When trigonal Al₆N₅P [P3m1] (under biaxial strain of -2% in the (0001) plane) is calculated with DFT (PBEsol), the V/N is 11.5 Å^3/atom.

In experiments on unstrained K3NaCr2O8 (P-3m1), the volume is 15.97 Å³/atom (diffraction). When trigonal K₃NaCr₂O₈ [P3̄m1] (uniaxially strained by -3% along [0001]) is calculated with DFT-LDA, the V/N is 14.2 Å^3/atom.

When cubic PbZr₃O₄F₆ [Fm3̄m] (under an applied pressure of 16 GPa) is calculated with DFT (PBEsol), the unit-cell edge length a is 10.62 angstrom, the calculated density is 7.309 g/cc, the avg. NN distance rNN is 2.128 angstrom, the shortest bond length from O to its first coordination sphere is 2.097 angstrom, the longest O bond length in the first coordination shell is 2.097 angstrom and the relative volume variation is -7.511 %.

We ran WC on tetragonal Pd₃Ni₄Ge₄Si [I4mm] and found that its V/N is 13.7 Å^3/atom.

We ran DFT (PBE) on hexagonal Ta₂Tc₃Fe [P6₃/mmc] and found that its maximum spin magnetic moment on a single atom is 1.560 μ_B.

We ran DFT-LDA on CSi3 [R3m] and found that its density of electronic states g(E) within roughly 0.2 eV on either side of the Fermi level is 0.199 states/eV per atom and its mean Fermi velocity ⟨vF⟩ is 7.775 10⁵ m/s.

When monoclinic Ge₂Sb₂Se₂Te₃ [Cm] (under biaxial strain of +2.4% in the (001) plane) is calculated with DFT (PBEsol), the unit-cell edge length a is 13.38 angstrom, the lattice parameter b is 5.978 angstrom, the unit-cell parameter c is 9.399 angstrom, the calculated density is 5.918 g/cc, the avg. NN distance rNN is 2.757 angstrom and the strain component in the direction normal to (001) is -1.106 %.

We ran vdW-DF-cx on hexagonal WMoS₄ [P6̄m2] (remark: doubtful: it includes the strain energy of another functional's geometry) and found that its ΔHf is -1.07 eV/atom.

When WMoO6 [Pmm2] (at 20 GPa) is calculated with DFT-LDA (remark: doubtful: the gap is so narrow that the bands may be crossed or inverted), the computed electronic band gap is 0.05 eV.

As measured, NiFe (P4/mmm) at ambient pressure has a volume of 11.49 Å³/atom (diffraction). When L10 NiFe (under an applied pressure of 5 GPa) is calculated with DFT (PBE), the V/N is 11.1 Å^3/atom.

We ran DFT (PBE) on trigonal CdZnSSe [P3m1] (under biaxial strain of +0.5% in the (0001) plane) and found that its strain component in the direction normal to (0001) is -0.350 %.

When orthorhombic La₂YTaO₇ [Cmmm] is calculated with DFT (PBE), the computed electronic band gap is 3.30 eV.